Crystal	Symmetry	experiment	Theory	Remark	Result
tetragonal BaAu2Se2	I4_1/amd, #141	-	GGA-PBE	-	calculated min. direct gap 1.52 eV
orthorhombic Gd3Os	Pnma, #62	-	r²SCAN	-	largest atomic magnetic moment 7.17 μB; spin polarization ratio at the Fermi energy (absolute value) 0.0 %
NiAsS	P213	-	r²SCAN	the magnetic order is undecided	net magnetic moment μ 0.13 μB per atom
cubic IrZn2In	Fm-3m, #225	-	r²SCAN	-	net magnetic moment μ 0.00 μB per atom
triclinic Pb2Mn2CrO9	P-1, #2	volume = 12.99 Å³/atom (diffraction)	r²SCAN+U	-	mean atomic volume 13.1 A^3/atom
cubic RbNpF6	Fm-3m, #225	-	r²SCAN	the magnetic order is undecided	largest atomic magnetic moment 1.77 μB; μ_0M_s 0.10 T; energy by which FM order is favored over the best competing order 0.0 meV per magnetic atom
ZrCuAl	R-3m	-	r²SCAN	-	net magnetic moment μ 0.32 μB per atom
hexagonal TlBi2	P6_3/mmc, #194	-	r²SCAN	-	crystal density 9.79 g cm⁻³; formation energy ΔE_cp relative to the most competing phases 90 meV per atom; cohesive energy 2.14 eV atom⁻¹; N(E_F) 0.49 per eV per atom
tetragonal AlCrSbO6	P4_2nm, #102	-	r²SCAN+U	-	net magnetic moment μ 0.00 μB per atom
tetragonal Cs4K3Fe2F11	I4/mmm, #139	-	r²SCAN+U	-	mean atomic volume 19.9 A^3/atom
triclinic NiMn2O5	P-1, #2	-	GGA-PBE	-	crystal density 5.39 g cm⁻³; cohesive energy 4.95 eV atom⁻¹; N(E_F) 0.06 per eV per atom
TlHgF3	Cmcm	-	HSE06	-	calculated min. direct gap 3.03 eV